Calculations on L10 NiFe (at 15 GPa) with r²SCAN yield a lowest optical phonon at the zone centre (negative if imaginary) of 237.3 cm⁻¹. Calculations on Bi2 Ge1 Te4 in R3m, no. 160 with r²SCAN (remark: doubtful: it includes the strain energy of another functional's geometry) yield a formation energy of -0.17 eV per atom. Experimentally, Bi2 Ge1 Te4 (alloy, R-3m) has a formation enthalpy of -114 kJ/mol (quantitative DTA). With GGA-PBE, we obtain for Al1 Cu2 O4 Sc1 in P2/m, no. 10 a formation energy of -2.16 eV per atom. Calculations on ordered Mg0.5Zn0.5O in R-3m, no. 166 with LDA yield a volume of 9.2 Å³ per atom. Calculations on Ag3 Au3 In2 in Pmm2, no. 25 with GGA-PBEsol yield a volume of 18.2 Å³ per atom. Calculations on Ta1 Te4 W1 in P-6m2, no. 187 (-2% biaxial strain in the (0001) plane) with rev-vdW-DF2 yield a strain normal to the (0001) plane of 1.041 %. Calculations on In1 N7 Sc5 Y1 in Cm, no. 8 (-2% biaxial strain in the (001) plane) with GGA-PBE yield an energy relative to the unstrained cell of 12.20 meV/atom and a mean in-plane stress, positive in tension of -8.270 GPa. With CHGNet 0.3.0 (machine-learned potential), we obtain for Ba3 O9 Pb1 Ti2 in Amm2, no. 38 a volume of 14.3 Å³ per atom. With LDA, we obtain for a freestanding sheet of Mo2 Se8 Ta1 Zr1 a density of states within about 0.2 eV of the Fermi level of 0.696 states/eV per atom. With GGA-PBE, we obtain for Mn3 N1 Sn1 in R-3m, no. 166 (+1.6% biaxial strain in the (0001) plane) a density of states within about 0.4 eV of the Fermi level of 0.666 states/eV per atom, a largest spin moment on one atom of 2.416 μB, an energy relative to the unstrained cell of 4.771 meV/atom and a mean in-plane stress, positive in tension of 3.793 GPa. Measurements on unstrained Mn3 N1 Sn1 (Pm-3m) find an ordered moment of 2.5 μB (powder, for Mn, 250 K, neutron diffraction). Calculations on Ge1 Ni2 in P63/mmc, no. 194 (-1% biaxial strain in the (0001) plane) with r²SCAN yield a density of states within about 0.2 eV of the Fermi level of 0.595 states/eV per atom. Calculations on Cr1 Ge3 Y1 in P63/mmc, no. 194 (spins alternating (0001) planes) with r²SCAN yield a net magnetic moment of 0.00 μB per atom. Calculations on P2 W1 in C2/m, no. 12 (+1.6% uniaxial strain along [010]) with GGA-PBEsol yield a computed band gap of 0.00 eV. When unstrained P2 W1 (Cmc21) is measured, the band gap is 0 eV (a metal, no gap). Calculations on Mo1 Ru2 Ti1 in P4/mmm, no. 123 with AM05 yield a volume of 14.2 Å³ per atom. Calculations on 2H-WSe2 (+1% biaxial strain in the (0001) plane) with PBE+D3(BJ) yield a volume of 20.1 Å³ per atom. In the lab, unstrained WSe2 (P63/mmc) shows a volume of 20.26 Å³/atom (diffraction). With MACE-MPA-0 (machine-learned potential), we obtain for Sn3N4 in Fd-3m (at 20 GPa) a volume of 12.2 Å³ per atom. With HSE03, we obtain for Mg3GeZn2O6 in P3m1 a computed smallest direct gap of 1.862 eV. Calculations on Al1 Mo6 Ti1 in Pm-3, no. 200 (+1.5% uniaxial strain along [111]) with GGA-PBE yield a density of states within about 0.2 eV of the Fermi level of 0.719 states/eV per atom, an energy relative to the unstrained cell of 2.005 meV/atom and a uniaxial stress, positive in tension of 2.886 GPa. Calculations on ordered Hf0.5Zr0.5N in P-6m2, no. 187 with GGA-PBE yield a density of states within about 0.4 eV of the Fermi level of 0.266 states/eV per atom and an energy relative to the P3m1 order of 0.675 meV/atom. Calculations on TaSbO5 in Cmmm with GGA-PBEsol yield a mean electron effective mass of 0.34 electron masses. Calculations on ordered GeTe0.5Se0.5 in Pmc21, no. 26 with rev-vdW-DF2 yield a lattice constant a of 4.062 Å, a lattice constant b of 4.458 Å, a lattice constant c of 11.43 Å, a density of 5.644 g/cm³ and a mean distance to the nearest neighbour of 2.638 Å. With GGA-PBE, we obtain for gamma-Ag3SI an elastic constant C13 of 31.53 GPa, an elastic constant C33 of 50.27 GPa, an elastic constant C44 of 7.66 GPa, a Poisson's ratio (Hill average) of 0.390, a longitudinal speed of sound in a polycrystal of 2.862 km/s and a transverse speed of sound in a polycrystal of 1.218 km/s. Calculations on Cu5 Ni3 Pt2 in C2/m, no. 12 with EAM (force field) yield a lowest optical phonon at the zone centre (negative if imaginary) of 68.12 cm⁻¹. Calculations on Co1 Fe1 Mn1 Pd1 in Pmmm, no. 47 with GGA-PBEsol yield a volume of 11.8 Å³ per atom.